Calculated properties

zinc-blende BP (F-43m), on the r2SCAN structure by TASK -> calculated VBM–CBM gap 1.48 eV [lab value: band gap 2.0 eV (adamantine, 300 K)]
BaAl4Se7 (Pc), on the r2SCAN+rVV10 structure by DD-RSH-CAM with spin-orbit coupling -> calculated VBM–CBM gap 3.87 eV
PtS (No. 131), on the r2SCAN structure by HSE06 hybrid DFT -> calculated VBM–CBM gap 1.66 eV [lab value: band gap 0.64 eV (tetragonal, B17, polycrystal, thermal gap, p-type)]
monoclinic PbCrO4 by HSE06+D3 (remark: D3 may have made this false) -> calculated VBM–CBM gap 2.92 eV [lab value: band gap 2.3 eV]
Ag6Mo10O33 (No. 2) by revPBE+D3 (remark: D3 may have made this false) -> calculated VBM–CBM gap 1.79 eV
CsCdAuS2 (No. 67), on the r2SCAN+rVV10 structure by G0W0 from r2SCAN -> calculated VBM–CBM gap 3.65 eV [lab value: CsCdAuS2 (phase not stated): band gap 3.0 eV]
ferroelectric SrBi2Nb2O9, on the r2SCAN structure by PBE0 -> calculated VBM–CBM gap 4.38 eV [lab value: band gap 3.43 eV (powder, UV-visible absorption edge)]
rhombohedral SbI3 (R-3), on the r2SCAN+rVV10 structure by HSE06 with spin-orbit coupling -> calculated VBM–CBM gap 2.16 eV [lab value: band gap 2.1 eV (single crystal, 295 K, optical absorption)]
Ru2VSi (No. 225) by AM05 -> calculated VBM–CBM gap 0.00 eV
CsPbI2Br (Pnma) by HSE06+D3 -> calculated VBM–CBM gap 2.37 eV
spinel CdSc2S4 by r2SCAN0 -> calculated VBM–CBM gap 2.93 eV [lab value: optical gap 2.3 eV (spinel, optical absorption)]
La3Te4 (No. 220) by HSE06 hybrid DFT -> calculated VBM–CBM gap 0.00 eV